Computed values

Ag4CuS2 (R-3m); DFT-LDA; calculated band-gap energy 0.00 eV
Y2BiTe (R-3m); r2SCAN meta-GGA; length of lattice vector a 4.426 Å; cell length c 21.57 Å; ρ 7.003 g/cm3; mean nearest-neighbour distance 3.117 Å; separation of the closest pair of atoms 3.110 Å
Co2FeAl (I4/mmm); DFT (PBEsol); magnetization M 1.24 μB per atom; vs lab value: Co2FeAl (Fm-3m): saturation moment per atom = 1.175 μB (polycrystal, 10 K, M-H loop)
Pt4Ag2Se3S3 (P3m1); r2SCAN meta-GGA; B0 66 GPa
Ta3Mo4 (I4/mmm); r2SCAN meta-GGA; electronic DOS in a window of about ±0.2 eV centered on the Fermi energy 0.504 states/eV per atom
Cr2Ag2SbS6 (C2/m); HLE17; magnetization M 0.45 μB per atom
ScBi2Se3SCl (Cm); r2SCAN meta-GGA (remark: doubtful: it includes the strain energy of another functional's geometry); mixing energy relative to ScBi2S4Cl and ScBi2Se4Cl in the C2/m structure -2.299 meV/atom
Al3InAsSb3 (Cm); OFR2 (remark: doubtful); electron effective mass 0.16 m₀
ordered PtS0.5Se1.5, two-dimensional (2D) nanosheet; r2SCAN meta-GGA (remark: doubtful); IP 6.19 eV
Sc5Ir6Sn (C2/m), neutral interstitial boron, 24-site supercell; r2SCAN meta-GGA; largest displacement magnitude among host-lattice atoms 0.302 Å
Mg6Tl3InGa6 (C2); DFT (PBEsol); average bond length from In to its 12 closest atoms 3.194 Å; average bond length from Tl to its 12 closest atoms 3.202 Å
Ti6PtTe2 (P-62m), neutral titanium vacancy (11-fold site), 27-site supercell; r2SCAN meta-GGA; mean outward displacement of first-shell atoms from the defect site -0.028 Å; largest displacement magnitude among host-lattice atoms 0.101 Å